DFT results

Q: What does r2SCAN give for K₃Cu₃P₂ (potassium copper phosphide) (space group R-3m, #166)?
A: The mass density is 3.32 g cm⁻³, the energy relative to the most stable decomposition products is -48 meV atom⁻¹ and the cohesive energy of the solid is 3.04 eV atom⁻¹.

Q: What does PBE give for Te (space group Pm-3m)?
A: The cell volume per atom is 32.8 Å3/atom.
Experiment gives Te (P3121) a volume of 33.99 Å³/atom (diffraction).

Task: estimate the r2SCAN result for Gd₂PdPt₃Ge₄ (gadolinium palladium platinum germanide) (space group P-4m2, #115).
Answer: mass density 11.60 g cm⁻³, energy relative to the most stable decomposition products -1 meV atom⁻¹, cohesive energy of the solid 5.39 eV atom⁻¹ and D(E_F) 0.47 per eV per atom

Task: estimate the r2SCAN result for K₂WO₄ (potassium tungsten oxide) (space group Fd-3m, #227).
Answer: ΔH_f -2.34 eV atom⁻¹
Measurements on K2WO4 (C2/m) find a formation enthalpy of -1581 kJ/mol.